First-principles data

- Fe7Zr6 in R-3m, (10-11) facet, d_slab = 12.7 Å: r2SCAN meta-GGA magnetic moment 0.9 μ_B/atom
- α-B, (10-11) facet, d_slab = 4.0 Å: r2SCAN meta-GGA electron affinity χ 5.1 eV
- Au7Zn in Fm-3m: HSEsol N(E) within ~0.4 eV of E_F 0.259 states/eV per atom
- Mo2NbW3 in P4/mmm, neutral W-site vacancy (next to 4 Mo and 4 W), 24-atom simulation cell, with respect to the elemental phases: HSE06 hybrid DFT (remark: doubtful: it includes the strain energy of another functional's geometry) defect formation enthalpy ΔH_f 5.0 eV
- ZrO2 in Pnma: r2SCAN meta-GGA volume 14 Å3/atom; vs observed: ZrO2 (P21/c): volume 11.72 Å³/atom (diffraction)
- AsFLaRh in P4/nmm: HSE12s N(E) within ~0.2 eV of E_F 0.243 states/eV per atom
- BiKO2 in C2/c, (100) facet, d_slab = 6.4 Å: TPSS calculated E_gap 2.5 eV
- Bi2Al4O9 in Pbam, Ti substituting for Bi, 1 in 4: DD-PBE0 calculated maximum bandgap in the neighbourhood of the Fermi energy 3.373 eV, calculated HOMO-LUMO energy gap ΔE_HL 3.373 eV, cell spin magnetic moment 1 Bohr magnetons, highest spin moment of any atom 0.682 Bohr magnetons
- Mo2Se7TeV2 in Cm, neutral H interstitial, 24-atom simulation cell, with respect to the elemental phases: rVV10 defect formation enthalpy ΔH_f -0.1 eV
- AlGaMgO4 in Cm: DFT (PBEsol) formation energy per atom -2.6 eV/atom
- CdCu2S4Si in Pmn21, Cr substituting for Cd, substitution level 1/4: PBEsol+DMFT long-time d-shell moment in the paramagnet (maximum over sites) 4.541 Bohr magnetons, instantaneous d-shell moment (maximum over sites) 4.595 Bohr magnetons
- AlMnPS6Y3 in P1, middle pair: evGW0@r2SCAN (remark: not the ground state) calculated maximum bandgap in the neighbourhood of the Fermi energy 1.033 eV, calculated HOMO-LUMO energy gap ΔE_HL 1.033 eV
- AlCaGePt2 in P4/nmm, (100) facet, d_slab = 4.1 Å: DFT (PBEsol) work function φ 3.7 eV
- IrCu2Al3 in P4/mmm, neutral Ir-on-Cu antisite, 24-atom cell, from the pure elements: r2SCAN+SOC defect formation enthalpy ΔH_f -1.9 eV
- ScAgTe2 in P2/m: HSE06 hybrid DFT minimum distance between any two atoms 2.757 angstrom
- AsBa2SbZn in P21/m: r2SCAN meta-GGA formation energy per atom -1.1 eV/atom